How well do first-principles methods describe CsMnInTe3 (C2/c)?

Volume
- calculated, r²SCAN+rVV10: 38.67 Å³/atom
- experiment: 38.62 Å³/atom (293 K, diffraction)